DFT results

With LDA, we obtain for Zr₂PdSi₂ (Immm, #71) (at p = 3 GPa) a theoretical bandgap of 0.00 eV. With HSE06, we obtain for Ti₃WO₈ (Immm, #71) a theoretical bandgap of 0.00 eV. Calculations on In₄AlN₃As₂ (Cm, #8) with r2SCAN yield a theoretical bandgap of 0.00 eV. Calculations on Cd₃HgSe₄ (Pmm2, #25) with evGW0@r2SCAN yield a theoretical bandgap of 0.80 eV. Calculations on InScSe₂ (P4/mmm, #123) with revTPSS yield a theoretical bandgap of 0.00 eV. Calculations on RuGa2Al6 (P-62m) with MGGAC yield a theoretical bandgap of 0.00 eV. With HSE06, we obtain for KB6 (Pm-3m) a theoretical bandgap of 0.00 eV. Calculations on PbSi₅C₃Ge₃ (P3m1, #156) with LDA yield a theoretical bandgap of 0.00 eV. With HISS+SOC, we obtain for Mg₃NbAu₄ (P4/mmm, #123) (biaxially strained by +2% in the (001) plane, cell otherwise fixed) a theoretical bandgap of 0.00 eV. With LDA, we obtain for YAu₂SnAl (P4/nmm, #129) (in the YAu₂GaAl lattice) a theoretical bandgap of 0.00 eV. With HSE06, we obtain for TiRhPtCu (Pmmm) (at 3 GPa) a theoretical bandgap of 0.00 eV. Calculations on In₂BNAs₂ (Imm2, #44) with r2SCAN yield a theoretical bandgap of 0.00 eV. Calculations on Ta₂TiMo₉ (Immm, #71) (in the Hf₂TiMo₉ lattice) with HSEsol yield a theoretical bandgap of 0.00 eV. With LDA, we obtain for TiCu2Al (P63/mmc) (+1.5% biaxial strain in the (0001) plane) a theoretical bandgap of 0.00 eV. With PBEsol, we obtain for B19 MoPt (uniaxial [100] strain of +0.5%) a theoretical bandgap of 0.00 eV. With PBEsol, we obtain for Hf2Nb3MoC4 (P3m1) (on the lattice of Ti2Nb3MoC4) a theoretical bandgap of 0.00 eV. With PBEsol, we obtain for Ca8Mg5Zn (Cmmm) (at 2 GPa) a theoretical bandgap of 0.00 eV. With rVV10, we obtain for NaTaF₆ (P4₂/mcm, #132) a theoretical bandgap of 6.28 eV. With SCAN+rVV10, we obtain for Mn₂SeTe (Pmmn, #59) (+3% (001) biaxial strain) (remark: not the ground state) a theoretical bandgap of 0.00 eV. As measured, Mn2SeTe (alloy, P63mc) has a band gap of 2.7 eV (film, UV-visible optical transmission). With HSE06, we obtain for Ti8Co7Ir (I4/mmm) (at 12 GPa) a theoretical bandgap of 0.00 eV. With PBEsol, we obtain for BaNiC2O6 (R-3m) (remark: not the ground state) a theoretical bandgap of 0.59 eV. Calculations on ZrSHCl (R3m, #160) with rev-vdW-DF2 yield a theoretical bandgap of 2.07 eV. With r2SCAN, we obtain for CsPbInBr₅Cl (P1, #1) (at p = 3 GPa) a theoretical bandgap of 2.91 eV. Calculations on NiZn2Al (P63/mmc) with HSE06 yield a theoretical bandgap of 0.00 eV.